Computed values

crystal	space group	case	theory	computed E_gap [eV]	measured
lithium metaphosphate	Aem2	-	r2SCAN0	8.7	-
Eu2AlTaO6	Fm-3m	-	DFT-HSE06	2.1	-
FeCr3S6	R3	-	DFT-HSE06	1.4	-
orthorhombic perovskite lanthanum gallium oxide	-	-	DFT-HSE06	5.4	band gap = 4.4 eV
CaGe(PO4)2	C2/c	-	DFT-r2SCAN	5.2	-
Cr2BeB6	P6/mmm	-	DFT-r2SCAN	0.0	-
Ti2Br	R-3m	-	HSE06+D3	0.0	-
PbIBr	Pnma	-	DFT-HSE06	3.5	-
Na2TeO3	P-3	-	DFT-HSE06	4.5	-
CsBi3F10	Fm-3m	-	DFT-HSE06	5.7	-
Cs2PdBr2Cl3	I4/mmm	-	DFT-HSE06	1.3	-
Si2B2O7	C2	-	DFT-HSE06	8.3	-
HgBO2	P-1	-	r2SCAN+rVV10	2.7	-
vacancy-ordered double perovskite Rb2SnBr6	Fm-3m	-	DFT-HSE06	2.2	-
Li5Cu3Re8O32	P2/m	-	DFT-r2SCAN	1.4	-
ordered K0.5Na0.5MoO3	Fm-3m	-	DFT-PBE	0.0	-
Mg2Ru4SnSb	P4/mmm	-	DFT-r2SCAN	0.0	-
BaZrO3	P63/mmc	-	DFT-r2SCAN	3.7	BaZrO3 (cubic perovskite, Pm-3m): band gap = 5.3 eV
RbGaRu2O6	P21/m	-	r2SCAN+rVV10	0.0	-
RbAlAs2S5	C2	-	r2SCAN+rVV10	2.6	-
hexagonal close-packed yttrium	-	spin-unpolarized	DFT-r2SCAN	0.0	Y (α, P63/mmc): band gap = 0 eV (a metal, no gap)
Ni6PdPt	P-6m2	-	DFT-PBE	0.0	-
ScTaB3	Cmcm	no spin	DFT-r2SCAN	0.0	-
MnCoRuAs	P4/nmm	-	DFT-r2SCAN	0.0	-
wurtzite manganous oxide	-	-	DFT-HSE06	2.0	MnO (Fm-3m): band gap = 3.6 eV (298 K)
LaAc3Te6	R-3c	-	DFT-HSE06	1.7	-
CuBS2	C222	-	DD-r2SCANH with spin-orbit coupling	2.7	CuBS2 (I-42d): optical gap = 3.61 eV (at an unstated temperature, by diffuse reflectance, on a powder)
KCu4AsS4	P2_1	-	DFT-PBE	1.3	-
Bi2Ge3Te6	R3m	start: r²SCAN	GW (G₀W₀@r2SCAN)	0.5	Bi2Ge3Te6 (R-3m): band gap = 0.24 eV (0 K, intrinsic conductivity against temperature)
Mg5Fe6O11	C2	-	r2SCAN+U	2.2	-
Rb2LuInBr6	P21/c	-	DFT-HSE06	3.9	-
Cs2HfBr4F2	I4/mmm	-	DFT-HSE06	4.5	-